Computed values

rhombohedral Bi8Te9 in #166, (0001) biaxial strain, ε = +2% by PET-OMAD-S+D3(BJ) (machine-learned potential) -> volume 32.0 Å³/atom; vs experiment: unstrained Bi8Te9 (R-3m): volume 34.02 Å³/atom (diffraction)
YVB4 in Pmmm, on the lattice of YNbB4 by PBE -> density of electronic states g(E) within roughly 0.2 eV on either side of the Fermi level 0.291 states/eV per atom
trigonal ordered Ga0.25Al0.75N in #156, (0001) biaxial strain, ε = -0.5% by PET-MAD-S 1.6 (machine-learned potential) -> volume 10.6 Å³/atom
MnBO3 in C2/c by PBE+U -> magnetic moment per atom 0.80 Bohr magnetons per atom
trigonal NbSeTe in #156, (0001) plane strained biaxially by +2.25%, remaining dimensions unchanged by PBE+D3(BJ) -> energy relative to the unstrained structure 11.16 meV atom⁻¹, average in-plane normal stress (+ tensile, − compressive) 3.527 GPa
CoNi3B2 in Fmm2 by PBE -> magnetic moment per atom 0.17 Bohr magnetons per atom
half-Heusler LiInGe by PET-OMAD-S (machine-learned potential) -> ΔEf -0.26 eV atom⁻¹
triclinic In2Ga2P2SbAs in #1 by PBE0 (remark: doubtful: it includes the strain energy of another functional's geometry) -> ΔE relative to the Pm ordered structure (62% unlike pairs) 11.09 meV atom⁻¹